Sn3P4 (space group P-43m), on the lattice of Ge3P4 | HSE06 | calculated Eg (direct) 0.996 eV
Ba3Ti2S7 (space group I4/mmm), at 0.5 GPa | HISS (remark: doubtful) | calculated Eg (direct) 1.142 eV
CsLiSeO4 (space group F-43m) | HSE06 | calculated Eg (direct) 6.142 eV
GaAl2N3 (space group P3m1), +2% biaxial strain in the (0001) plane, other dimensions held | DD-r²SCANH | calculated Eg (direct) 4.728 eV; vs experiment: GaAl2N3 (alloy, P63mc): band gap 4.87 eV (film, optical transmittance and reflectance)
BaSbO3 (space group R-3) | GW (G0W0 from r²SCAN) | calculated Eg (direct) 2.988 eV; vs experiment: BaSbO3 (breathing-distorted cubic perovskite, Fm-3m): smallest direct gap 2.54 eV (powder, 300 K, diffuse reflectance spectroscopy)
Ba2ScTaO6 (space group C2/m) | mTASK | calculated Eg (direct) 4.535 eV; vs experiment: Ba2ScTaO6 (Fm-3m): band gap 4.66 eV (powder, diffuse reflectance)
ordered Si0.25Ge0.75 (space group R3m), -1.5% biaxial strain in the (0001) plane | r²SCAN50 | calculated Eg (direct) 3.663 eV | strain-induced change in total energy 7.159 meV per atom | average in-plane normal stress (+ tensile, − compressive) -3.655 GPa
ScTaO4 (space group C2/c), -3.6% biaxial strain in the (001) plane | r2SCAN | calculated Eg (direct) 4.345 eV
Mg3ZnSeTe3 (space group Cm), +1.5% biaxial strain in the (100) plane, other dimensions held | DSH | calculated Eg (direct) 3.029 eV
wurtzite CdSe (space group P6_3mc), at 8 GPa | HSE06@PBE | calculated Eg (direct) 1.686 eV; vs experiment: CdSe (P63mc) at ambient pressure: band gap 1.73 eV (bulk)
CdI2-type SiS2 (space group P-3m1), +0.75% uniaxial strain along [11-20] | r²SCAN+rVV10 | calculated Eg (direct) 2.291 eV
3R-WS2 (space group R3m), -0.5% uniaxial strain along [11-20] | r²SCAN0 | calculated Eg (direct) 3.131 eV; vs experiment: unstrained WS2 (3R, R3m): smallest direct gap 2.06 eV (77 K, A exciton transition energy, exciton binding not added)
MgCd2ZnO4 (space group R3m) | LDA (remark: doubtful: the gap is so narrow that the bands may be crossed or inverted) | calculated Eg (direct) 0.090 eV
rhombohedral Al4C3 (space group R-3m), -1.5% uniaxial strain along [1-100] | HSE06 | calculated Eg (direct) 2.894 eV
Ca2AsCl (space group P4/mmm) | r²SCAN0 | calculated Eg (direct) 1.677 eV
CsRb2As (space group Fm-3m), on the lattice of CsK2As | r2SCAN | calculated Eg (direct) 1.661 eV
CsO3I (space group R3m) | HSEsol | calculated Eg (direct) 4.458 eV; vs experiment: band gap 4.2 eV (powder)
ordered Ga0.25Al0.75N (space group R3m) | GW (G0W0 from HSE06) | calculated Eg (direct) 5.082 eV; vs experiment: Ga0.25Al0.75N (alloy, wurtzite, P63mc): band gap 5.25 eV (film, 300 K, deep-UV photoluminescence)
ordered Si0.5Sn0.5 (space group P-6m2) | HLE17 | calculated Eg (direct) 0.363 eV
WN2 (space group Fd-3m) | sX-LDA | calculated Eg (direct) 0.978 eV
Hg2Be4S3Se3 (space group P3m1) | GW (G0W0 from r²SCAN) | calculated Eg (direct) 2.145 eV
CsRbLi2Se2 (space group P4mm), on the lattice of CsRbLi2S2 | HSE06 | calculated Eg (direct) 3.506 eV
La2Zn2AsSbO2 (space group P4mm), +2.4% biaxial strain in the (001) plane | HSE06 | calculated Eg (direct) 0.731 eV | strain-induced change in total energy 10.77 meV per atom | average in-plane normal stress (+ tensile, − compressive) 3.405 GPa
HgHfCl6 (space group R-3) | HISS | calculated Eg (direct) 3.976 eV
Ca2SnGeS4 (space group P2/m), on the lattice of Ca2SnGeSe4 | MS1 | calculated Eg (direct) 1.625 eV
Zr2SnS2Se4 (space group P3m1) | HSE06+D3(BJ) | calculated Eg (direct) 1.586 eV | directionally averaged hole effective mass (harmonic mean) 0.279 m_e
SrCuSeF (space group P4/nmm) | r2SCAN | calculated Eg (direct) 1.753 eV; vs experiment: SrCuSeF (P4/nmm): band gap 2.8 eV (film, UV-vis-NIR optical transmission)
KAgZn3O4 (space group Cm) | r²SCAN+D4 | calculated Eg (direct) 0.755 eV
ordered ZnSe0.375Te0.625 (space group P3m1) | r2SCAN | calculated Eg (direct) 1.032 eV
SrLu2S2H4 (space group I4/mmm), -0.5% uniaxial strain along [100] | HSE06 | calculated Eg (direct) 2.769 eV | strain-induced change in total energy 0.166 meV per atom | uniaxial normal stress (compression negative) -0.732 GPa
In3GaAl2N6 (space group P3m1) | HSE06 | calculated Eg (direct) 1.611 eV
FrLiZnTeSe (space group C2221) | r²SCAN+SOC | calculated Eg (direct) 1.855 eV